DFT results

monoclinic Ga2Ge3O9 (space group Cm) | HSE06 hybrid DFT | calculated least direct gap: 3.74 eV | calculated band gap with spin-orbit coupling: 3.70 eV | density: 5.63 g/cm³ | energy above competing phases: 28 meV/atom
monoclinic CuGaF4 (space group P21/c) | HSE06 hybrid DFT | calculated least direct gap: 2.84 eV | calculated band gap with spin-orbit coupling: 2.82 eV
orthorhombic Zn2AuAlTe4 (space group Pmn21) | HSE06 hybrid DFT | calculated least direct gap: 1.81 eV
orthorhombic Ga4GeSiAs4 (space group Imm2) | HSE06 hybrid DFT | calculated least direct gap: 1.58 eV
rhombohedral BaCaCd2Sn2P4 (space group R3m) | HSE06 hybrid DFT | calculated least direct gap: 0.46 eV
AgPtRhO4 (space group P2/m) | HSE06 hybrid DFT | calculated least direct gap: 2.98 eV
hexagonal RaPo (space group P63/mmc) | r2SCAN meta-GGA | calculated least direct gap: 1.99 eV
Tc2GaAlGe2 (space group P4mm) | r2SCAN meta-GGA | calculated least direct gap: 0.85 eV | calculated band gap with spin-orbit coupling: 0.30 eV
monoclinic Rb2Si2O5 (rubidium disilicate) (space group C2/c) | HSE06 hybrid DFT | calculated least direct gap: 6.42 eV | calculated band gap with spin-orbit coupling: 6.42 eV
cubic CsAu (caesium auride) (space group Fm-3m) | HSE06 hybrid DFT | calculated least direct gap: 2.36 eV
monoclinic SrLaZrTaO4N2 (space group Pc) | HSE06 hybrid DFT | calculated least direct gap: 2.44 eV | calculated band gap with spin-orbit coupling: 2.33 eV | density: 7.28 g/cm³ | energy above competing phases: 18 meV/atom
orthorhombic LiCu3H4 (space group Pmn21) | HSE06 hybrid DFT | calculated least direct gap: 2.26 eV | density: 5.06 g/cm³ | energy above competing phases: 13 meV/atom
SiTe2 (space group I41/acd) | HSE06 hybrid DFT | calculated least direct gap: 1.84 eV
tetragonal Zn5BeSe4Br4 (space group P-42m) | HSE06 hybrid DFT | calculated least direct gap: 3.48 eV | density: 4.25 g/cm³ | energy above competing phases: 24 meV/atom
tetragonal LiAgAl2S4 (space group I-4) | HSE06+D3 | calculated least direct gap: 4.23 eV | density: 3.14 g/cm³ | energy above competing phases: -1 meV/atom
beta-gallium monoselenide | HSE06+D3 | calculated least direct gap: 1.73 eV | calculated band gap with spin-orbit coupling: 1.63 eV | density: 5.25 g/cm³ | energy above competing phases: -85 meV/atom; vs observed: smallest direct gap = 1.97 eV (powder, diffuse reflectance), band gap = 2.0 eV, density = 5.03 g/cm³ (hexagonal)
SrCuTeF (space group P4/nmm) | HSE06 hybrid DFT | calculated least direct gap: 2.52 eV
rhombohedral BeGaBO4 (space group R3) | HSE06 hybrid DFT | calculated least direct gap: 6.46 eV
orthorhombic Cs5SnSbP2 (space group Pnma) | HSE06 hybrid DFT | calculated least direct gap: 1.43 eV | calculated band gap with spin-orbit coupling: 1.38 eV
hexagonal Na2TaNbO4 (space group P-6m2) | HSE06 hybrid DFT | calculated least direct gap: 2.26 eV | density: 7.33 g/cm³ | energy above competing phases: 21 meV/atom
SiS2F12 (space group P-3) | HSE06 hybrid DFT | calculated least direct gap: 7.46 eV
tetragonal Li2HgSiSe4 (space group I-4) | HSE06 hybrid DFT | calculated least direct gap: 2.97 eV
rhombohedral FeCrO2(OH)2 (space group R3m) | HSE06 hybrid DFT | calculated least direct gap: 3.34 eV
GeAsTe (space group Pnna) | HSE06 hybrid DFT | calculated least direct gap: 1.85 eV
tetragonal ZnSi2As2Se2 (space group P-42m) | r2SCAN+rVV10 | calculated least direct gap: 1.04 eV
cubic BaScInWO6 (space group F-43m) | HSE06 hybrid DFT | calculated least direct gap: 1.91 eV
monoclinic ZnN4H8Cl2 (space group C2/m) | HSE06 hybrid DFT | calculated least direct gap: 6.57 eV
tetragonal Cu2ZnBr4 (space group I-42m) | r2SCAN+rVV10 | calculated least direct gap: 1.57 eV
orthorhombic IrAlSi (space group Aea2) | r2SCAN meta-GGA | calculated least direct gap: 0.75 eV
CoGaO3 (space group C2/m) | HSE06 hybrid DFT | calculated least direct gap: 3.61 eV | calculated band gap with spin-orbit coupling: 3.51 eV
orthorhombic Ca2SiTeO7 (space group Imma) | HSE06 hybrid DFT | calculated least direct gap: 4.49 eV | density: 4.73 g/cm³ | energy above competing phases: 69 meV/atom
monoclinic MnGeO4 (space group P21/c) | HSE06 hybrid DFT | calculated least direct gap: 2.66 eV | calculated band gap with spin-orbit coupling: 2.66 eV